DFT results

Formula & Symmetry & experiment & Theory & Remark & Theoretical band gap [eV] \\
\hline
rhombohedral CsPuO$_2$ & R$\bar{3}$m, No. 166 & - & HSE06 & - & 0.60 \\
trigonal La$_2$PH$_2$I & P$\bar{3}$m1, No. 164 & - & HSE06 & - & 1.76 \\
cubic BaSrYSbO$_6$ & F$\bar{4}$3m, No. 216 & - & HSE06 & - & 5.61 \\
rhombohedral Ba$_2$Rh$_3$IrO$_{12}$ & R3m, No. 160 & - & r2SCAN & - & 0.00 \\
tetragonal CoPtZn$_2$ & P4/mmm, No. 123 & - & r2SCAN & - & 0.00 \\
monoclinic Ba(N$_3$)Br & P2$_1$/m, No. 11 & - & HSE06 & - & 5.20 \\
RaAsH & R3m & - & HSE06 & - & 1.52 \\
Co2PdSn4Se12 & C2/m & - & r²SCAN+rVV10 & - & 0.12 \\
Y2RuSn2 & C2/m & - & HSE06 & - & 0.00 \\
orthorhombic CsPd$_2$F$_5$ & Imma, No. 74 & - & HSE06 & - & 2.63 \\
cubic Th$_2$Np$_2$N$_7$ & Fd$\bar{3}$m, No. 227 & - & HSE06 & - & 1.49 \\
Ag2AsO4 & Fddd & - & r2SCAN & - & 0.00 \\
monoclinic Ba$_6$Sb$_2$AsS & P2$_1$/c, No. 14 & - & HSE06 & - & 0.00 \\
triclinic LiIn(IO$_3$)$_4$ & P$\bar{1}$, No. 2 & band gap 4.27 eV (optical diffuse reflectance) & HSE06 & - & 4.67 \\
trigonal Ag$_5$MgSbO$_6$ & P$\bar{3}$1c, No. 163 & - & HSE06 & - & 1.13 \\
rhombohedral Mg$_3$NiCl$_8$ & R$\bar{3}$m, No. 166 & - & r²SCAN+U+rVV10 & - & 3.37 \\
tetragonal Ca$_3$Mn$_2$AmO$_8$ & P4mm, No. 99 & - & HSE06 & - & 0.00 \\
monoclinic In$_3$HfF$_7$ & Cm, No. 8 & - & HSE06 & - & 3.13 \\
orthorhombic H$_2$SeO$_4$ & P2$_1$2$_1$2$_1$, No. 19 & - & r²SCAN+rVV10 & - & 4.32 \\
tetragonal Na$_5$Pr$_4$Si$_4$O$_{16}$F & I$\bar{4}$, No. 82 & - & r2SCAN & 4f levels left out & 5.27 \\
monoclinic NaTlNpS$_3$ & P2$_1$/m, No. 11 & - & r²SCAN+rVV10 & - & 0.81 \\
USc$_{2}$K$_{3}$S$_{6}$ & C2/m & - & HSE06 & - & 1.02 \\
orthorhombic BBO & Pbcn, No. 60 & BaB2O4 (β, R3c): band gap 6.2 eV & HSE06 & - & 6.46 \\
orthorhombic AcMg$_2$VN$_4$ & Pmn2$_1$, No. 31 & - & HSE06 & - & 3.39 \\